Calculated properties

ScN [#225], cell parameters taken from LuN by HSE06 hybrid DFT -> calculated band gap E_g 1.1 eV; vs expt.: unstrained ScN (rock salt, Fm-3m): band gap = 1.2 eV (ARPES)
WTiC [#156] by r2SCAN meta-GGA -> resistivity–mean free path product in the basal plane 56.21 10⁻¹⁶ Ω m², bulk resistivity × MFP, c direction 46.10 10⁻¹⁶ Ω m²
AlGaN2 [#160], +1.6% isotropic strain within the (0001) plane by DFT (PBEsol) -> m_e* 0.21 m₀
rutile-type SiO2, uniaxial strain ∥ [100]: +2%, transverse dimensions constant by DFT (PBEsol) -> elastic strain energy 3.790 meV per atom, σ (uniaxial, tension positive) 8.037 GPa
hexagonal WC [#187], +3% isotropic strain within the (0001) plane by r2SCAN meta-GGA -> ρ(300 K) 16 μΩ cm; vs expt.: unstrained WC (hexagonal, P-6m2): resistivity = 20 μΩ cm (293 K)
tetragonal CsO2 by DFT (PBEsol) -> resistivity–mean free path product in the basal plane 22.67 10⁻¹⁶ Ω m², bulk resistivity × MFP, c direction 7.980 10⁻¹⁶ Ω m²
In4P3N [#215] by DFT (PBEsol) -> longitudinal wave speed c_L in a polycrystal 4.820 km s⁻¹, transverse wave speed c_T in a polycrystalline solid 2.502 km s⁻¹, Debye temperature from elastic constants 294.9 K
Ti2AlN [P63/mmc], at 15 GPa by PET-OMAD-S (machine-learned potential) -> mean atomic volume 12 Å³/atom
beta-HgS [F-43m], at 2 GPa by Stillinger-Weber (force field) -> mean atomic volume 24 Å³/atom; vs expt.: HgS (F-43m) at ambient pressure: volume = 25.05 Å³/atom (diffraction)
A15 IrNb3 by DFT-LDA -> mean atomic volume 16 Å³/atom; vs expt.: volume = 16.89 Å³/atom (diffraction)
CaB6 [#221] by PET-OMAD-S (machine-learned potential) -> heat of formation -0.4 eV atom⁻¹; vs expt.: formation enthalpy = -28.6 kcal/mol (298 K)
A15 PtV3 by DFT (PBEsol) (remark: without LO-TO splitting) -> highest-frequency Γ mode without LO–TO splitting 294 cm⁻¹